DFT results

When As2S3 (phase not stated) is measured, the smallest direct gap is 2.9 eV (single crystal, optical absorption and reflectivity). According to HSE06+D3(BJ), As2S3 (Pmn21) has a computed smallest direct gap of 2.991 eV. According to PBEsol+D3(BJ), Hg<sub>2</sub>Te<sub>2</sub>Se<sub>3</sub>S (Cm) (biaxial ε<sub>∥</sub> = -0.75%, (001) plane) has a computed smallest direct gap of 0.525 eV. According to r2SCAN+SOC, La<sub>4</sub>N<sub>2</sub>Te<sub>3</sub> (C2/c) (in the unit cell of La<sub>4</sub>N<sub>2</sub>Se<sub>3</sub>) has a computed smallest direct gap of 1.329 eV. At the vdW-DF-cx level, SrLaAsS (R3m) ([11-20]–[0001] shear strain: +1.8%) shows a computed smallest direct gap of 0.869 eV. Experimentally, AgGaSe2 (chalcopyrite, I-42d) has a band gap of 1.8 eV (298 K, direct). According to r2SCAN, AgGaSe<sub>2</sub> (silver gallium selenide) (P-4m2) has a computed smallest direct gap of 0.352 eV. At the HSE06+D3 level, SiAsS (P-1) shows a computed smallest direct gap of 2.653 eV. At the HSE06 level, Mg2HgZn2Te5 (R3m) (+2.25% shear strain between [0001] and [11-20]) shows a computed smallest direct gap of 1.426 eV, an energy relative to the unstrained cell of 0.721 meV/atom and a shear stress of 0.319 GPa. At the r2SCAN level, PbHgZn<sub>2</sub>S<sub>4</sub> (R3m) (in the unit cell of CdHgZn<sub>2</sub>S<sub>4</sub>) shows a computed smallest direct gap of 1.588 eV. According to HSE06, Na<sub>4</sub>CdN<sub>2</sub> (R-3m) has a computed smallest direct gap of 1.204 eV. At the CAM-B3LYP level, HfSnSSe<sub>3</sub> (P3m1) (at 1 GPa) shows a computed smallest direct gap of 4.610 eV. At the r2SCANh level, CaCdZn<sub>2</sub>S<sub>4</sub> (Amm2) shows a computed smallest direct gap of 2.801 eV. At the TPSSh level, Lu<sub>4</sub>InGaN<sub>6</sub> (P2/m) shows a computed smallest direct gap of 1.754 eV. According to LDA, SrTiSi<sub>2</sub>O<sub>7</sub> (Cmcm) has a computed smallest direct gap of 3.897 eV. At the B1WC level, GeSi<sub>3</sub> (P3m1) (at 4 GPa) shows a computed smallest direct gap of 1.608 eV. According to B3PW91, MgHg4STe4 (I-4m2) (+1.5% biaxial strain in the (001) plane, other dimensions held) has a computed smallest direct gap of 0.556 eV. As measured, SrHfO3 (Pnma) has a band gap of 6.1 eV (film, spectroscopic ellipsometry). According to r2SCAN, SrHfO<sub>3</sub> (strontium hafnate) (R-3) (biaxial ε<sub>∥</sub> = +1%, (0001) plane) has a computed smallest direct gap of 5.135 eV.